First-principles data

When C15 NbCr2 is calculated with rVV10, the G (polycrystalline average) is 67.1 GPa, the polycrystalline elastic modulus E is 183 GPa, the ν (polycrystalline) is 0.366, the second-order elastic constant C11 is 306 GPa, the second-order elastic constant C12 is 188 GPa and the second-order elastic constant C13 is 188 GPa. As measured, NbCr2 (Fd-3m) has a shear modulus of 79.6 GPa (experiment quoted from Chu et al. 1995), a Young's modulus of 220 GPa (Laves, 298 K, approximate value) and a Poisson's ratio of 0.34 (experiment quoted from Chu et al. 1995). When cubic BaF2 (Fm-3m) is calculated with rVV10, the bulk modulus B is 62 GPa. Experiment gives it a bulk modulus of 57 GPa (cubic, polycrystal, 293 K). We ran PBEsol on TlAsSe2 (P21/c) and found that its calculated energy gap is 0.7 eV. When Re2C (P63/mmc) is calculated with revPBE, the cell parameter a is 2.865 Å and the lattice parameter c is 9.920 Å. Experiment gives Re2C (P63/mmc) a = 2.842, c = 9.858 Å (powder XRD). We ran RPBE on perovskite RbMnF3 (Pm-3m) (remark: in its own antiferromagnetic order) and found that its net magnetization is 0.0 μB per atom. We ran BEEF-vdW, Reuss's bound, as under hydrostatic pressure on rhombohedral Sb2Te3 and found that its bulk modulus B is 5 GPa. In experiments on it, the bulk modulus is 36.1 GPa (alpha, rhombohedral, powder, equation of state from earlier experiments). When CrSb2 (Pnnm) is calculated with HSE06, the Debye temperature θ_D is 284 K. Experimentally, CrSb2 (Pnnm) has a Debye temperature of 290 K (marcasite/loellingite type, 90 K, calorimetric, maximum of the temperature-dependent Debye temperature). We ran MS2 on Ni4B3 (Pnma) and found that its cell parameter a is 11.840 Å, its length of lattice vector b is 2.962 Å and its lattice parameter c is 6.531 Å. As measured, Ni4B3 (Pnma) has a = 11.954, b = 2.982, c = 6.568 Å (diffraction, on the paper's own axes). We ran r2SCAN, with HSE06's ε∞ on MnNb2O6 (Pbcn) and found that its static ε_r is 23. Experimentally, it has a static permittivity of 22.4 (ceramic, microwave frequency). When CsCl-type ZrRu is calculated with HSE06+D3, the net magnetization is 0.0 μB per atom. We ran PBE on CuSe3Br (Pmna) and found that its second-order elastic constant C33 is 34.8 GPa, its second-order elastic constant C44 is 9.9 GPa and its second-order elastic constant C66 is 2.9 GPa. When AgAlTe2 (I-42d) is calculated with LAK, the formation enthalpy is -0.4 eV/atom. We ran rev-vdW-DF2 on KNb3O8 (Cmcm) and found that its V/N is 15 Å3/atom. As measured, KNb3O8 (Cmcm) has a volume of 14.91 Å³/atom (diffraction). When CsCl-type LaAg (Pm-3m) is calculated with RPBE, the bulk modulus B is 45 GPa. As measured, LaAg (Pm-3m) has a bulk modulus of 48.9 GPa (270 K, from measured elastic constants). We ran MS2 on KYbW2O8 (C2/c) and found that its V/N is 13 Å3/atom. We ran RPA on rhombohedral B4C (R-3m) (on the r2SCAN structure) and found that its bulk modulus B is 234 GPa. As measured, it has a bulk modulus of 243 GPa (rhombohedral boron carbide, single crystal, single-crystal synchrotron XRD in diamond anvil cell to 74 GPa).